When In3NPAs (space group #156) is calculated with PBEsol, the elastic Debye temperature is 255.4 K.
We ran PBEsol on a 2D sheet of CoCrCl6 (uniaxial strain of +2% parallel to the shortest primitive vector) and found that its electron affinity is 5.38 eV.
We ran SevenNet-0 (machine-learned potential) on Au4InSb (space group #216) (under 8 GPa pressure) and found that its volume is 19.8 Å³/atom.
We ran MACE-MPA-0 (machine-learned potential) on ordered W0.5Mo0.5O2 (space group #113) (remark: doubtful: it relaxed to a cell whose proportions differ from the given one's by over 8%) and found that its bulk modulus is 207 GPa.
When In2Ga3N2As3 (space group Imm2) is calculated with PBE, the volume is 20.3 Å³/atom.
We ran PBE on corundum (Al2O3) and found that its formation energy is -2.98 eV/atom. Experimentally, it has a formation enthalpy of -1675.7 kJ/mol (α).
When NiAl (space group #166) is calculated with PET-OMat-S (machine-learned potential), the energy relative to the P213 structure is 235.7 meV/atom.
We ran PBE+D3 on Sn3S5Se (space group Cm) (+2.25% shear strain between [100] and [010]) (remark: doubtful: the k-points may have missed a band edge, or a crossing of bands) and found that its calculated band gap is 1.00 eV.
We ran PBEsol on MgNb2O6 (space group #65) (remark: doubtful: it includes the strain energy of another functional's geometry) and found that its energy relative to the P42/mnm order is 34.55 meV/atom.
We ran PBE on InAuS3 (space group #15) (+1.2% equibiaxial strain in (100)) and found that its mean electron effective mass is 0.69 m_e.
When Pb2SnS3 (space group Immm) is calculated with r2SCAN (remark: without LO-TO splitting), the highest zone-center phonon frequency is 206 cm-1.
When B1 NaBr (+0.75% equibiaxial strain in (111)) is calculated with PBE+SOC, the energy relative to the unstrained cell is 0.344 meV/atom and the mean in-plane stress, positive in tension is 0.260 GPa.
We ran MACE-MPA-0 (machine-learned potential) on ScYAl2O6 (space group P4/mmm) and found that its elastic constant C44 is 103.1 GPa, its Poisson's ratio (Hill average) is 0.259, its longitudinal speed of sound in a polycrystal is 8.669 km/s, its transverse speed of sound in a polycrystal is 4.941 km/s and its elastic Debye temperature is 761.2 K.
When ordered KCd0.5Zn0.5Sb (space group #187) is calculated with r2SCAN (remark: without LO-TO splitting), the highest zone-center phonon frequency is 193 cm-1.
When ordered Ta1.5Nb0.5O5 (space group #6) is calculated with PBE, the lattice constant a is 3.868 Å, the lattice constant b is 3.886 Å, the lattice constant c is 13.15 Å, the density is 6.683 g/cm³, the mean distance to the nearest neighbour is 1.942 Å and the β of the conventional cell is 90.31 °.
We ran r2SCAN on Mo2Cr (space group P-3m1) (remark: doubtful: it includes the strain energy of another functional's geometry) and found that its formation energy is 0.55 eV/atom.
We ran SevenNet-l3i5 (machine-learned potential) on MgSn3O4 (space group #8) and found that its bulk modulus is 26 GPa.
We ran r2SCAN on Mg3SbBi (space group #156) (+1.6% equibiaxial strain in (0001)) and found that its calculated smallest direct gap is 0.795 eV.
We ran rVV10 on ZrMo3Te8 (space group Pm) and found that its lattice constant a is 6.647 Å, its lattice constant b is 3.583 Å, its lattice constant c is 13.75 Å, its density is 7.111 g/cm³, its mean distance to the nearest neighbour is 2.803 Å and its β of the conventional cell is 93.62 °.
When TiHf2NbO8 (space group #35) is calculated with PBEsol, the density is 7.389 g/cm³, the mean distance to the nearest neighbour is 2.007 Å, the lattice constant a is 6.696 Å, the lattice constant b is 6.747 Å, the lattice constant c is 6.225 Å and the mean distance from the Ti site to its 6 nearest neighbours is 2.006 Å.
When ordered CuGa0.5Al0.5Se2 (space group #82) is calculated with LDA, the volume is 21.4 Å³/atom.
When PbSc4Te7 (space group #164) is calculated with PBE, the hole mass (harmonic mean over directions) is 0.452 m_e.
When WAg (space group Cmmm) is calculated with PET-OMat-S (machine-learned potential), the lowest optical phonon at the zone centre (negative if imaginary) is -56.96 cm⁻¹.
We ran MACE-MPA-0 (machine-learned potential) on Ag3Zn3Sn2 (space group #6) ((010) in-plane biaxial strain of +1%, no out-of-plane cell relaxation) and found that its energy relative to the unstrained cell is 1.274 meV/atom and its mean in-plane stress, positive in tension is 1.010 GPa.
When MnFeCo6 (space group P4/mmm) (-2.4% uniaxial strain along [110]) is calculated with LDA (remark: doubtful), the energy relative to the unstrained cell is 8.866 meV/atom.
When beta-InSe ((0001) in-plane biaxial strain of +1.5%, no out-of-plane cell relaxation) is calculated with PBE+D3(BJ), the energy relative to the unstrained cell is 2.950 meV/atom and the mean in-plane stress, positive in tension is 1.166 GPa.
When ordered Sn0.25Ge0.625Si0.125 (space group #121) (+2% equibiaxial strain in (001)) is calculated with PBEsol, the calculated band gap is 0.00 eV.
We ran HSE06@PBE on In2Sn2O7 (space group #12) (under 6 GPa pressure) and found that its calculated smallest direct gap is 3.041 eV.
We ran SevenNet-l3i5 (machine-learned potential) on ordered Zr0.25Ti0.75Si (space group #26) (Pmc21 chemical order, 40% hetero-pairs) and found that its volume is 15.7 Å³/atom.
When Cd2HgS2Se (space group #44) is calculated with PBEsol (remark: without LO-TO splitting), the highest zone-center phonon frequency is 281 cm-1.
When TaPtSe4 (space group #10) (under 2 GPa pressure) is calculated with PBE+D3(BJ), the density of states within about 0.2 eV of the Fermi level is 0.576 states/eV per atom.
We ran GFN1-xTB (tight binding) on α-Ti (space group P63/mmc) and found that its volume is 18.3 Å³/atom. Experiment gives it a volume of 17.66 Å³/atom (diffraction).